First-principles data

When Ge2GaSb3Se8 [C222] is calculated with PBEsol, the volume per atom is 24.3 A^3/atom.
When rhombohedral AlB4N5 [R3m] is calculated with PET-MAD-S 1.6 (machine-learned potential), the second-order elastic constant C44 is 179.1 GPa, the Poisson's ratio (Hill) is 0.193, the empirically estimated Vickers hardness is 36.36 GPa, the polycrystalline longitudinal sound velocity is 13.55 km s⁻¹, the transverse acoustic velocity vT in polycrystalline form is 8.359 km s⁻¹ and the Debye characteristic temperature from elastic data is 1452 K.
We ran PBE+D3(BJ) on PdPtS2 [C2/m] and found that its formation energy from the elements is -0.26 eV atom⁻¹.
When NbRuAgAl [F-43m] is calculated with PET-OMAD-S (machine-learned potential) (remark: without LO-TO splitting), the highest optical phonon frequency at Γ is 258 cm⁻¹.
When trigonal Ti2Co3Si4 [P-3m1] is calculated with r2SCAN, the density of states N(E) averaged over approximately EF ± 0.2 eV is 0.627 states/eV per atom.
When hcp Co is calculated with LDA, the density of states N(E) averaged over approximately EF ± 0.2 eV is 0.823 states/eV per atom, the average band velocity magnitude at EF is 3.872 10⁵ m/s, the spin polarisation near the Fermi level is -63.11 % and the largest local spin magnetic moment μ_spin is 1.592 μB. When Co (P63/mmc) is measured, the ordered moment is 1.71 μB (powder, for Co).
When CuPt-ordered Ga2AsSb [R3m] is calculated with LAK (remark: doubtful), the density of states N(E) averaged over approximately EF ± 0.2 eV is 0.008 states/eV per atom.
When trigonal Ga2BAs3 [P3m1] is calculated with r2SCAN, the wavenumber of the lowest-lying optical phonon at the Brillouin zone centre (negative if imaginary) is 60.15 cm⁻¹.
We ran PBEsol on Ag5CuSn2 [Pm] (-0.5% uniaxial strain along [100]) and found that its d_max from Sn to its first coordination shell is 3.028 Å and its mean strain normal to the load axis is 0.195 %.
When rhombohedral LaSb5O12 [R-3m] (biaxial ε∥ = +0.5%, (0001) plane) is calculated with PBEsol (remark: doubtful), the reciprocal of the direction-averaged inverse hole effective mass is 1.978 m0.
We ran PBE on In5GaSb6 [P3m1] and found that its calculated band gap Eg is 0.00 eV.
When CaMgHfGe2 [Cmmm] (-2% biaxial strain in the (001) plane) is calculated with PBEsol, the density of states N(E) averaged over approximately EF ± 0.2 eV is 0.279 states/eV per atom, the strain energy is 8.251 meV/atom and the direction-averaged in-plane stress σip (positive for tension) is -3.265 GPa.
When rhombohedral YNaAsBr [R3m] (+2% biaxial strain in (0001), no Poisson relaxation) is calculated with LDA, the mean nearest-neighbor separation is 2.869 Å, the minimum first-shell distance around Y is 2.746 Å and the d_max from Y to its first coordination shell is 3.072 Å.
We ran PET-MAD-S 1.6 (machine-learned potential) on Y4PSe3 [Pm-3m] and found that its formation energy from the elements is -2.02 eV atom⁻¹.
When rock-salt GaSb is calculated with PBE (remark: doubtful: it includes the strain energy of another functional's geometry), the formation energy from the elements is 0.05 eV atom⁻¹. Measurements on GaSb (F-43m) find a formation enthalpy of -41.8 kJ/mol (298 K).
When cubic BaZrO3 [Pm-3m] (on the lattice of PbZrO3) is calculated with WC, the calculated min. direct gap is 3.374 eV. Experimentally, unstrained BaZrO3 (cubic perovskite, Pm-3m) has a smallest direct gap of 4.86 eV (UV-visible transmittance).
We ran RPBE on monoclinic AgP2VSe6 [C2] and found that its density of states N(E) averaged over approximately EF ± 0.2 eV is 0.472 states/eV per atom, its spin polarisation near the Fermi level is 99.74 % and its largest local spin magnetic moment μ_spin is 1.857 μB.
We ran PET-MAD-S 1.6 (machine-learned potential) on orthorhombic Ga3InSc2N6 [Amm2] and found that its volume per atom is 10.6 A^3/atom.
We ran revPBE on orthorhombic NbZrHfN3 [Imm2] (biaxial ε∥ = +1.5%, (100) plane) and found that its volume per atom is 12.0 A^3/atom.
We ran revTPSS on monoclinic Sb2STe2 [Cm] (remark: doubtful: it includes the strain energy of another functional's geometry) and found that its formation energy from the elements is -0.13 eV atom⁻¹.
When monoclinic Ga3AlAs2Bi2 [Cm] is calculated with PBEsol, the mass density is 6.199 g/cm³, the mean nearest-neighbor separation is 2.528 Å, the lattice constant a is 14.01 Å, the unit-cell edge length b is 4.236 Å, the c is 7.368 Å and the conventional-cell β is 99.97 °.
When cubic MgHgPtGd [F-43m] is calculated with PBE, the volume per atom is 21.4 A^3/atom.
We ran PET-OMAD-S (machine-learned potential) on monoclinic NbTaTe5 [Pm] and found that its compression modulus is 53 GPa.
We ran SevenNet-0 (machine-learned potential) on ilmenite-type MnGeO3 [R-3] and found that its volume per atom is 10.9 A^3/atom. Experimentally, MnGeO3 (Pbca) has a volume of 12.20 Å³/atom (diffraction).